| Crystal | Symmetry | Case | Theory | Remark | Result | experiment |
|---|---|---|---|---|---|---|
| GeI₂ | - | two-dimensional crystal | DFT (PBE) | - | calculated electronic band gap 2.10 eV | - |
| tetragonal gallium aluminum arsenide (Ga₂AlAs₃) | I4̄m2 | - | GFN1-xTB (tight binding) | - | atomic volume 23.2 Å3/atom | - |
| CaCdHg6S8 | P-42m | - | DFT-LDA | - | G_Hill 12.88 GPa; Hill-averaged Young's modulus 36.12 GPa; single-crystal elastic constant C11 71.00 GPa; single-crystal elastic constant C12 56.80 GPa; single-crystal elastic constant C13 56.64 GPa; single-crystal elastic constant C33 72.13 GPa | - |
| cubic intermetallic Au₂Pb | Fd3̄m | -0.8% biaxial strain parallel to (001) | DFT (PBEsol) | doubtful: the k-mesh, or the interpolation on it, may be too coarse | E_strain 1.146 meV/atom; mean in-plane stress σ∥ (positive = tensile) -1.084 GPa | - |
| hexagonal AlTiGeN | P6̄m2 | at p = 6 GPa | r2SCAN meta-GGA | - | calculated electronic band gap 0.00 eV | - |
| rhombohedral Ge₃Si | R3m | +1.2% biaxial strain parallel to (112̄0) | DFT (PBEsol) | - | E_strain 3.278 meV/atom; mean in-plane stress σ∥ (positive = tensile) 1.981 GPa | - |
| In8Te2Se5S | - | sheet, +1.5% uniaxial strain in its plane, at right angles to a shortest lattice vector | HSE06@PBE | - | ionization potential 6.17 eV | - |
| orthorhombic TiGeO₄ | Pnc2 | - | SCAN | - | conduction-band effective mass 1.44 m₀ | - |
| cubic cobalt ruthenium silicide (Co₂RuSi) | Fm3̄m | - | r2SCAN meta-GGA | - | N(E) within ~0.2 eV of EF 0.502 states/eV per atom; mean Fermi speed 5.150 10⁵ m/s; spin polarization P close to the Fermi level -27.43 %; largest local magnetic moment (spin contribution) 1.704 Bohr magnetons | - |
| monoclinic titanium vanadium boride (Ti₃VB₄) | Pm | +1% biaxial strain parallel to (001) | vdW-DF2 | - | N(E) within ~0.2 eV of EF 0.540 states/eV per atom; E_strain 3.260 meV/atom; mean in-plane stress σ∥ (positive = tensile) 4.397 GPa | - |
| GeSi2O6 | C222 | - | HSE06@PBE | - | calculated electronic band gap 6.36 eV | - |
| trigonal VReS₃Se | P3m1 | keeping the WReS₃Se lattice | PBE+D3(BJ) | - | N(E) within ~0.2 eV of EF 0.691 states/eV per atom; spin polarization P close to the Fermi level -7.77 %; largest local magnetic moment (spin contribution) 0.602 Bohr magnetons | - |
| tetragonal scandium tantalum oxide (ScTaO₄) | P4̄m2 | at p = 2.5 GPa | DFT (PBE) | - | calculated lowest direct band-gap energy E_dir 2.998 eV | - |
| orthorhombic Na₂MgGeO₄ | Pmm2 | - | DFT (PBEsol) | - | conduction-band effective mass 0.26 m₀ | - |
| rhombohedral sodium cadmium oxide (NaCdO₂) | R3̄m | - | SevenNet-l3i5 (machine-learned potential) | - | E_form -0.98 eV atom⁻¹ | - |
| monoclinic intermetallic W₃Nb₂ | C2/m | - | PET-MAD-S 1.6 (machine-learned potential) | - | lowest Γ-point phonon frequency excluding acoustic modes (imaginary reported as negative) 108.1 1/cm | - |
| cubic aluminum phosphide (AlP) | F4̄3m | keeping the AlAs lattice | PBE+D3 | - | calculated lowest direct band-gap energy E_dir 2.224 eV | unstrained AlP (zincblende, F-43m): smallest direct gap = 3.62 eV (300 K, excitonic gap, photoluminescence) |
| rutile TiO₂ | - | uniaxial strain ∥ [001]: +3% | Buckingham (force field) | - | atomic volume 10.3 Å3/atom | unstrained TiO2 (P42/mnm): volume = 10.41 Å³/atom (diffraction) |
| orthorhombic strontium iron hafnium oxide (SrFe₂HfO₆) | Imm2 | - | SevenNet-0 (machine-learned potential) | not the ground state; without LO-TO splitting | top zone-centre optical mode 670 1/cm | - |
| hexagonal ScVPSb | P6₃mc | at p = 15 GPa | DFT (PBE) | - | atomic volume 16.7 Å3/atom | - |
| monoclinic Co₂GeSi | P2₁ | -1.6% biaxial strain parallel to (100) | DFT (PBE) | - | atomic volume 11.5 Å3/atom | - |
| rhombohedral GeSi₃O₈ | R3m | - | SevenNet-0 (machine-learned potential) | - | E_form -2.50 eV atom⁻¹ | - |
| W3TaSi5 | Cm | - | SevenNet-l3i5 (machine-learned potential) | - | G_Hill 63.55 GPa; Hill-averaged Young's modulus 173.6 GPa; polycrystalline Poisson's ratio ν (Hill average) 0.366; polycrystalline longitudinal elastic wave velocity vl 5.236 km s⁻¹; speed of sound (shear waves, polycrystal) 2.409 km s⁻¹; θD from elastic constants 329.8 K | - |
| trigonal intermetallic MnFe₂Ni₉ | P3̄m1 | -1.5% biaxial strain parallel to (0001) | MEAM (force field) | - | E_strain 5.926 meV/atom; mean in-plane stress σ∥ (positive = tensile) -5.835 GPa | - |
| Hf₂S₃Se | - | two-dimensional crystal | DFT (PBEsol) | - | electron affinity (EA) 5.20 eV | - |
| monoclinic titanium vanadium silicide (Ti₃VSi₄) | Pm | at p = 15 GPa | DFT (PBE) | - | atomic volume 13.4 Å3/atom | - |
| monoclinic cadmium chromium fluoride (CdCrF₅) | C2/c | - | PBE+U | - | unit-cell parameter a 9.026 Å; length of lattice vector b 6.578 Å; lattice constant c 7.667 Å; β (conventional cell) 115.1 degrees | - |
| tetragonal BaSrHfTiO₆ | P4₂/mmc | - | DFT (PBEsol) | - | atomic volume 13.1 Å3/atom | - |
| NbReMo2S8 | P-6m2 | - | rVV10 | - | atomic volume 18.9 Å3/atom | - |
| tetragonal intermetallic GdNiAl₃ | I4mm | - | DFT (PBEsol) | - | N(E) within ~0.2 eV of EF 0.501 states/eV per atom; spin polarization P close to the Fermi level -11.07 %; largest local magnetic moment (spin contribution) 6.833 Bohr magnetons | - |
| rhombohedral tin silicide (SnSi₃) | R3m | +4.5% biaxial strain parallel to (0001) | GFN1-xTB (tight binding) | - | E_strain 38.10 meV/atom; mean in-plane stress σ∥ (positive = tensile) 5.054 GPa | - |
| orthorhombic AlBNSb | Pmm2 | - | DFT (PBEsol) | - | atomic volume 14.3 Å3/atom | - |